Calculated properties

With DFT (r2SCAN), we obtain for La4Ti5O2S12 (space group #38) a shortest Ti–O bond length of 1.94 Å, a shortest Ti–S bond length of 2.25 Å and a shortest La–O bond length of 2.49 Å.
With DFT (r2SCAN), we obtain for DyNiBi (space group F-43m) an elastic shear modulus of 56.1 GPa, an elastic modulus (E) of 139 GPa, a lateral contraction ratio ν of 0.24, a ρ_calc of 10.8 g/cm³, a bulk modulus B of 90.1 GPa and a universal elastic anisotropy (A_U) of 0.23.
With DFT (r2SCAN), we obtain for GdNi2SiH (space group #63) a Si 3p electron count per atom (filled states) of 3.1, a barycentre of the filled part of the Si 3p band referenced to the Fermi energy of -3.71 eV, a H 1s electron count per atom (filled states) of 1.2 and a barycentre of the filled part of the H 1s band referenced to the Fermi energy of -6.26 eV.
With DFT (r2SCAN), we obtain for yttrium titanium oxide (Y2Ti2O7) (space group #12) a bulk modulus B_0 of 128 GPa. Experimentally, Y2Ti2O7 (Fd-3m) has a bulk modulus of 204 GPa (high-pressure X-ray diffraction).
Calculations on calcium indium titanium oxide (CaIn2TiO6) (space group #146) with r2SCAN shifted to the HSE06 gap yield a long-wavelength refractive index of 2.06, an electronic part of the relative permittivity (ε_el) of 4.24, an index of refraction n for 589 nm light of 2.12, a birefringence in the long-wavelength limit of 0.059, a Δn(589 nm) of 0.065 and an Abbe number V_d of 25.
Calculations on Pb6Sb2AsI3 (space group C2/m) with r2SCAN+rVV10 yield a Pb 6s electron count per atom (filled states) of 1.9, a barycentre of the filled part of the Pb 6s band referenced to the Fermi energy of -8.56 eV, a Pb 6p electron count per atom (filled states) of 1.8, a Sb 5s electron count per atom (filled states) of 1.6, a barycentre of the filled part of the Sb 5s band referenced to the Fermi energy of -9.42 eV and a Sb 5p electron count per atom (filled states) of 3.6.
Calculations on AgSn2Se3S (space group #166) with r2SCAN+rVV10 yield a spectral reflectance R(λ) at 450 nm of 30 %, a spectral reflectance R(λ) at 550 nm of 28 %, a spectral reflectance R(λ) at 633 nm of 27 % and a spectral reflectance R(λ) at 650 nm of 27 %.
With DFT (r2SCAN), we obtain for MnFe5Co6 intermetallic (space group #71) a free-carrier plasma frequency of 5.71 eV, an rms electron group velocity at E_F of 8.79 ×10⁵ m/s, a ρ_0λ product of 14.3 ×10⁻¹⁶ Ω m², a smallest intraband plasma frequency of 5.55 eV, a maximum Drude plasma frequency of 5.80 eV and a ρ_0λ along the best axis of 14.0 ×10⁻¹⁶ Ω m².
With r2SCAN + spin-orbit coupling, we obtain for AgGa5Se4S4 (space group #111) a spin splitting of the valence band of 0.00 meV, a spin splitting of the conduction band of 0.00 meV and a SOC-induced spin-splitting parameter α (conduction band) of 0.05 eV Å.
Calculations on Na2SrVO(PO4)2 (space group #62) with r2SCAN+U yield a width of the fully spin-polarized energy window below the VBM of 1.05 eV and a CBM offset between the two spin channels of 0.77 eV.
Calculations on C19H11Cl2MnN3 (space group #2) with r2SCAN+rVV10 yield a Mn 3d electron count per atom (filled states) of 5.2, a manganese 3d band centre (filled states only, valence band top at zero) of -1.95 eV, a C 2p electron count per atom (filled states) of 2.6, a carbon 2p band centre (filled states only, valence band top at zero) of -5.81 eV, a N 2p electron count per atom (filled states) of 3.4 and a nitrogen 2p band centre (filled states only, valence band top at zero) of -5.20 eV.
Calculations on ordered BaMg0.75Zn0.25 (space group #123) with DFT (r2SCAN) yield a heat of formation of -0.07 eV per atom.
With r2SCAN+rVV10, we obtain for C4H4BaO6 (space group #19) a shortest H–O bond length of 1.00 Å, a shortest H–C bond length of 1.10 Å, a shortest C–O bond length of 1.25 Å and a shortest Ba–O bond length of 2.75 Å.
With r2SCAN+U, we obtain for Na2Ni2PtO6 (space group C2/m) a Ni quadrupolar coupling magnitude of 20.3 MHz and a highest ν_NQR(Ni) of 10.3 MHz.
With r2SCAN+rVV10, we obtain for SrAgSCl (space group #166) an ab-plane hole mass of 2.5 m_0 and a m_h* along c of 13 m_0.
With r2SCAN+rVV10, we obtain for TeO2 (space group #2) a C24 of 9.6 GPa, a C25 of 9.9 GPa, a C26 of -2.4 GPa, a C34 of -5.9 GPa, a C35 of 15.0 GPa and a C36 of -10.7 GPa.